Simulation summary

Crystal & Space group & Case & Theory & Remark & Result & observed \\
\hline
ZrTi2O6 & Cm & - & CHGNet 0.3.0 (machine-learned potential) & - & atomic volume 12.0 Å3/atom & - \\
Hf5Mg & P4/mmm, no. 123 & - & DFT-PBEsol & - & elastic stiffness constant C33 83.85 GPa; elastic stiffness constant C44 61.94 GPa; Poisson's ratio (Voigt–Reuss–Hill average) 0.283; isotropic aggregate VP 3.438 km/s; speed of sound (shear waves, polycrystal) 1.890 km/s; Debye temperature from elastic constants 224.8 K & - \\
orthorhombic LaTaO4 & - & - & MACE-MPA-0 (machine-learned potential) & - & atomic volume 14.1 Å3/atom & volume = 13.61 Å³/atom (diffraction) \\
Ca3MgPBiI2 & Pm, no. 6 & - & r²SCAN+rVV10 & - & mh* (harmonic average over directions) 0.450 m_0 & - \\
MnFe2Co3 & P4/mmm, no. 123 & - & DFT-r2SCAN & - & atomic volume 11.5 Å3/atom & - \\
PtTiGeSi & Pmn21 & - & DFT-PBEsol & - & bulk modulus K 151 GPa & - \\
BiInS3 & P2_1/m, no. 11 & - & r²SCAN-L & doubtful: it includes the strain energy of another functional's geometry & formation energy -0.60 eV/atom & - \\
Nb2IrCo3 & R-3m, no. 166 & - & PET-OMat-S (machine-learned potential) & - & lowest zone-centre optic mode frequency (negative when imaginary) -64.99 cm-1 & - \\
Ba2Ag3P & Pmm2, no. 25 & - & DFT-r2SCAN & - & atomic volume 28.2 Å3/atom & - \\
CuAlSn2O6 & R3, no. 146 & at 16 GPa & DFT-HSE06 & doubtful & computed band gap 1.39 eV & - \\
thortveitite (Sc2Si2O7) & C2/m & +1% uniaxial strain along [001], other dimensions held & DFT-PBEsol & - & strain energy per atom 0.891 meV per atom; uniaxial stress (+ tensile, − compressive) 2.483 GPa & - \\
K2ThSnS4 & P2/m & on the lattice of Rb2ThSnS4 & PET-MAD-S 1.6 (machine-learned potential) & without LO-TO splitting & maximum zone-center phonon frequency (no LO-TO splitting) 287 cm-1 & - \\
Pt3Cd2Cu & P-3m1, no. 164 & - & DFT-HSE06 & - & atomic volume 16.0 Å3/atom & - \\
Ba2CaSrNb2O9 & P-3m1, no. 164 & - & r²SCAN+D3(BJ) & doubtful & mh* (harmonic average over directions) 1.864 m_0 & - \\
TeO3 & R-3c & -1.5% uniaxial strain along [0001] & DFT-r2SCAN & - & strain energy per atom 1.792 meV per atom; uniaxial stress (+ tensile, − compressive) -3.219 GPa & - \\
Cs2Hg2Br2I3Cl & Pm & - & DFT-r2SCAN & - & atomic volume 45.4 Å3/atom & - \\
ScAsSe3 & P2_1/m, no. 11 & - & r²SCAN0 & - & computed band gap 2.00 eV & - \\
LiGaS2 & I-42d, no. 122 & - & MACE-MPA-0 (machine-learned potential) & - & arithmetic mean of the Voigt and Reuss shear moduli 23.68 GPa; E_Hill 60.61 GPa; elastic stiffness constant C11 68.07 GPa; elastic stiffness constant C12 28.36 GPa; elastic stiffness constant C13 39.30 GPa; elastic stiffness constant C33 63.44 GPa & - \\
hexagonal Na3Sb & P6_3/mmc, no. 194 & at 2 GPa & CHGNet 0.3.0 (machine-learned potential) & - & atomic volume 27.2 Å3/atom & Na3Sb (P63/mmc) at ambient pressure: volume = 29.48 Å³/atom (diffraction) \\
BSi2P & I-42d, no. 122 & - & DFT-r2SCAN & - & a-axis length 4.962 angstrom; length of lattice vector c 9.856 angstrom; ρ_calc 2.681 g cm⁻³; mean nearest-neighbour distance 2.083 angstrom; shortest bond length from Si to its first coordination sphere 2.014 angstrom; first-shell Si bond distance (max.) 2.014 angstrom & - \\
YAlO3 & R32, no. 155 & - & optB88-vdW & doubtful & mh* (harmonic average over directions) 1.748 m_0 & - \\
ordered Sc0.5In0.25Al0.25N & R-3m, no. 166 & +2% uniaxial strain along [0001] & HLE17 & - & computed minimum direct energy gap 2.394 eV & - \\
V4ZrS5Se5 & P3m1, no. 156 & - & DFT (LDA) & - & computed band gap 0.00 eV & - \\
HgZn2SSe2 & Imm2 & - & DFT-PBEsol & - & mh* (harmonic average over directions) 0.122 m_0; arithmetic mean of the Voigt and Reuss shear moduli 23.47 GPa; E_Hill 62.68 GPa; Poisson's ratio (Voigt–Reuss–Hill average) 0.335; isotropic aggregate VP 3.914 km/s & - \\